Computed values

When Er2CuAl3 [R-3m] (+0.8% uniaxial strain along [0001]) is calculated with DFT-LDA, the density of states N(E) averaged over approximately E_F ± 0.2 eV is 3.934 states/eV per atom, the spin polarization around the Fermi energy is -86.33 %, the largest local magnetic moment (spin contribution) is 2.398 Bohr magnetons, the strain energy is 0.383 meV/atom and the applied uniaxial stress (σ > 0 for tension) is 0.963 GPa. When a two-dimensional structure of Nb₂MoReSeS₇ is calculated with r²SCAN, the density of states N(E) averaged over approximately E_F ± 0.2 eV is 0.266 states/eV per atom. When Mn2PtPd [Pmmm] is calculated with GGA-PBEsol (remark: not the ground state), the density of states N(E) averaged over approximately E_F ± 0.2 eV is 0.480 states/eV per atom, the Fermi velocity averaged over the Fermi surface is 5.171 10⁵ m/s, the spin polarization around the Fermi energy is -26.31 % and the largest local magnetic moment (spin contribution) is 3.725 Bohr magnetons. When Mn2PtPd (alloy, P4/mmm) is measured, the ordered moment is 4.09 μB (for Mn, 296 K, neutron powder diffraction). We ran GGA-PBEsol on Ir7Ni [C2/m] (-1.2% biaxial strain in the (100) plane) and found that its density of states N(E) averaged over approximately E_F ± 0.2 eV is 1.059 states/eV per atom, its strain energy is 10.30 meV/atom and its mean in-plane stress σ_∥ (positive = tensile) is -10.35 GPa. We ran LAK on TaFePtNi [P4mm] and found that its density of states N(E) averaged over approximately E_F ± 0.2 eV is 0.792 states/eV per atom, its Fermi velocity averaged over the Fermi surface is 3.718 10⁵ m/s, its spin polarization around the Fermi energy is -38.00 % and its largest local magnetic moment (spin contribution) is 3.312 Bohr magnetons. When CsCl-type LaZn [Pm-3m] (-1% biaxial strain in the (111) plane) is calculated with DFT-LDA, the density of states N(E) averaged over approximately E_F ± 0.2 eV is 0.938 states/eV per atom, the Fermi velocity averaged over the Fermi surface is 4.784 10⁵ m/s, the strain energy is 1.772 meV/atom and the mean in-plane stress σ_∥ (positive = tensile) is -1.220 GPa. We ran GGA-PBEsol on the Ti-Co compound TiCo₃ [I4/mmm, tetragonal] and found that its density of states N(E) averaged over approximately E_F ± 0.2 eV is 1.267 states/eV per atom, its Fermi velocity averaged over the Fermi surface is 2.171 10⁵ m/s, its spin polarization around the Fermi energy is -67.79 % and its largest local magnetic moment (spin contribution) is 1.190 Bohr magnetons. When the Ag-Ni-Sn compound Ag₂NiSn [F-43m, cubic] (-1% uniaxial strain along [001]) is calculated with GGA-PBE, the density of states N(E) averaged over approximately E_F ± 0.2 eV is 0.456 states/eV per atom, the Fermi velocity averaged over the Fermi surface is 7.386 10⁵ m/s, the strain energy is 0.190 meV/atom and the applied uniaxial stress (σ > 0 for tension) is -0.196 GPa. When the Co-Ni-Cu-Sn compound CoNi₂Cu₃Sn₂ [Pm, monoclinic] (-1.5% uniaxial strain along [100]) is calculated with GGA-PBEsol, the density of states N(E) averaged over approximately E_F ± 0.2 eV is 0.604 states/eV per atom, the strain energy is 1.262 meV/atom and the applied uniaxial stress (σ > 0 for tension) is -1.924 GPa. We ran PBE+D3 on AgInO2 [R-3m] (remark: doubtful) and found that its density of states N(E) averaged over approximately E_F ± 0.2 eV is 0.081 states/eV per atom. We ran revPBE on the Pt-Cu-Al compound Pt₂CuAl₆ [I4/mmm, tetragonal] (+0.75% biaxial strain in the (001) plane) and found that its density of states N(E) averaged over approximately E_F ± 0.2 eV is 0.368 states/eV per atom. When KFe2BiAs [I4mm] is calculated with r²SCAN, the density of states N(E) averaged over approximately E_F ± 0.2 eV is 0.490 states/eV per atom, the spin polarization around the Fermi energy is -3.06 % and the largest local magnetic moment (spin contribution) is 2.276 Bohr magnetons. When a two-dimensional structure of SbVS₄ is calculated with GGA-PBE, the density of states N(E) averaged over approximately E_F ± 0.2 eV is 0.465 states/eV per atom, the spin polarization around the Fermi energy is 38.01 % and the largest local magnetic moment (spin contribution) is 0.435 Bohr magnetons. We ran GGA-PBEsol on a sheet of TaWS2Se2 (+1.6% uniaxial strain in its plane, at right angles to a shortest lattice vector) and found that its density of states N(E) averaged over approximately E_F ± 0.2 eV is 0.468 states/eV per atom, its strain energy is 2.434 meV/atom and its in-plane uniaxial stress (+ tensile, − compressive) is 1.763 N/m. When the Al-W-Nb compound AlWNb [Imm2, orthorhombic] (at 16 GPa) is calculated with r²SCAN, the density of states N(E) averaged over approximately E_F ± 0.2 eV is 0.336 states/eV per atom and the Fermi velocity averaged over the Fermi surface is 5.296 10⁵ m/s. When HfCoNiSi2 [I-4m2] is calculated with vdW-DF-cx, the density of states N(E) averaged over approximately E_F ± 0.2 eV is 0.745 states/eV per atom.